Compound	Space group	Case	Functional	Remark	Formation energy per atom [eV per atom]	experiment
Sb4Se3Te3	Pm	sheet, 1 layer	PET-MAD-S 1.6 (machine-learned potential)	doubtful: it includes the strain energy of another functional's geometry	-0.16	-
orthorhombic SnHfSe₄	Imma, orthorhombic	-	GGA-PBE	-	-0.79	-
monoclinic GaInO₃	Cm, monoclinic	-	GGA-PBE	-	-1.61	-
Se3S	Im-3m	-	PET-OMat-S (machine-learned potential)	-	0.30	-
monoclinic MnPS₃ (manganese thiophosphate)	C2/m, monoclinic	-	SevenNet-0 (machine-learned potential)	not the ground state; doubtful: it includes the strain energy of another functional's geometry	-0.39	-
orthorhombic NiCoAs₂	Pnnm, orthorhombic	-	GGA-PBEsol	-	-0.24	-
orthorhombic CrCoS₂Br₂	Pmm2, orthorhombic	freestanding sheet, 1 layer	SevenNet-0 (machine-learned potential)	doubtful: it includes the strain energy of another functional's geometry	-0.59	-
monoclinic ordered Mo₀.₅W₀.₅Te₂	C2/m, monoclinic	freestanding sheet, 1 layer	PET-OMAD-S (machine-learned potential)	doubtful: it includes the strain energy of another functional's geometry	-0.10	-
orthorhombic ordered Al₀.₂₅In₀.₇₅P₀.₅Sb₀.₅	Fmm2, orthorhombic	-	GGA-PBEsol	-	-0.13	-
ZrTiSi2	Pmn21	-	GGA-PBE	-	-0.84	-
cubic PbCs₂GeI₆	Fm3̄m, cubic	-	GGA-PBEsol	-	-1.10	-
Y2Zr2O7	Fd-3m	-	SevenNet-l3i5 (machine-learned potential)	-	-3.41	Y2Zr2O7 (Fm-3m): formation enthalpy = -985.18 kcal/mol (298 K)
monoclinic ordered InSe₀.₇₅S₀.₂₅	C2/m, monoclinic	freestanding sheet, 1 layer	DFT-LDA	doubtful: it includes the strain energy of another functional's geometry	-0.46	-
MoTaTeSe₃	-	freestanding sheet	PBEsol+SOC	doubtful: it includes the strain energy of another functional's geometry	-0.62	-
monoclinic MoReTa₂S₈	Cm, monoclinic	-	r2SCAN+rVV10	doubtful: it includes the strain energy of another functional's geometry	-1.11	-
trigonal Mg₅CdSe₆	P3m1, trigonal	-	vdW-DF-cx	-	-1.17	-
cotunnite (PbCl2)	Pnma	-	r²SCAN	-	-1.39	formation enthalpy = -359.6 kJ/mol, or -1.242 eV/atom (PbCl2 structure)
triclinic ordered YAl₀.₅Ga₁.₅N₃	P1, triclinic	-	r2SCAN+rVV10	doubtful: it includes the strain energy of another functional's geometry	-1.24	-
cubic InSr₃	Fm3̄m, cubic	-	PET-MAD-S 1.6 (machine-learned potential)	-	-0.20	-
rhombohedral InSbSeTe₂	R3m, rhombohedral	freestanding sheet, 1 layer	DFT-LDA	-	-0.16	-
ZrHfSeO₅	-	freestanding sheet	SevenNet-0 (machine-learned potential)	-	-2.27	-
wurtzite zinc(II) sulfide	-	-	GGA-PBE	-	-0.83	ZnS (sphalerite, F-43m): formation enthalpy = -202.9 kJ/mol (298 K)
monoclinic ordered AlP₀.₅As₀.₅	Cm, monoclinic	-	GGA-PBE	-	-0.56	-
trigonal Sn₆Cu₂Au₃Co	P3̄m1, trigonal	-	r²SCAN	doubtful: it includes the strain energy of another functional's geometry	-0.03	-
tetragonal VCu₂LiS₄	P4̄2m, tetragonal	-	LAK	-	-0.98	-
rhombohedral MgSiP₂ (magnesium silicon diphosphide)	R3̄m, rhombohedral	-	GGA-PBE	-	-0.22	-
rhombohedral SnPbSSe	R3m, rhombohedral	-	PET-OMat-S (machine-learned potential)	-	-0.49	-
tetragonal TaTe₄ (tantalum tetratelluride)	P4/mcc, tetragonal	-	GGA-PBE	-	-0.22	-
KNaTeO3	P3	-	GGA-PBE	doubtful: it includes the strain energy of another functional's geometry	-1.47	-
orthorhombic platinum monosilicide	Pnma, orthorhombic	-	optB88-vdW	doubtful: it includes the strain energy of another functional's geometry	-0.56	formation enthalpy = -120 kJ/mol (298.15 K)
monoclinic AlGa₃In₂As₅P	Cm, monoclinic	-	GGA-PBEsol	-	-0.28	-
monoclinic Mg₂PbIBr₅	Pm, monoclinic	-	PET-OMat-S+D3(BJ) (machine-learned potential)	-	-1.48	-